DFT (PBEsol) gives a neutral Ag vacancy in Ag2CdSnS2Se2 (C2) (32-atom cell) a theoretical gap between filled and empty levels of 0.000 eV.
PET-MAD-S 1.6 (machine-learned potential) gives ordered Cd0.4Hg0.6S0.2Te0.8 (No. 8) a formation energy of -0.36 eV per atom.
r2SCAN+SOC predicts that a neutral Au vacancy defect in La2AuZnSi2 (No. 187) (24-atom cell, from the pure elements) has a formation energy of 2.27 eV.
DFT-LDA gives W substituting for Hf in ordered Hf0.5Zr0.5V2 (No. 216) (1 in 4) (remark: doubtful: it includes the strain energy of another functional's geometry) a substitution energy of -0.17 eV.
DFT-LDA predicts that ZrTa2(10-10) surface (No. 194) (4.8 Å film) has a density of states within about 0.2 eV of the Fermi level of 1.413 states/eV per atom.
r2SCAN0 predicts that a neutral Se vacancy defect (site 3 of 3) in MgPb4Se5 (No. 12) (30-atom cell) has a theoretical gap between filled and empty levels of 1.026 eV.
MACE-MPA-0 (machine-learned potential) gives HfPdCu (No. 123) a volume of 16.3 Å³ per atom.
r2SCAN meta-GGA gives hafnia (HfO2) (No. 137) a volume of 11.1 Å³ per atom. When HfO2 (P21/c) is measured, the volume is 11.53 Å³/atom (diffraction).
r2SCAN meta-GGA gives neutral antisite As on the P sublattice (site 1 of 4) in In5GaP4As2 (No. 156) (36-atom cell) a mean outward shift of the defect site's first shell of neighbours of 0.061 Å and a largest shift of a host atom of 0.070 Å.
DFT (PBEsol) predicts that Lu substituting for Sn in ilmenite CdSnO3 (R-3) (1 in 8) has a substitution energy of -2.29 eV.
r2SCAN+D3(BJ)-ATM gives the (10-10) surface of Ru3CuAl2 (P-3m1) (7.3 Å film) a work function of 4.75 eV.
r2SCAN meta-GGA predicts that neutral antisite Ge on the Ir sublattice in TiMnIrGe (No. 216) (32-atom cell, from the pure elements) has a formation energy of 3.82 eV.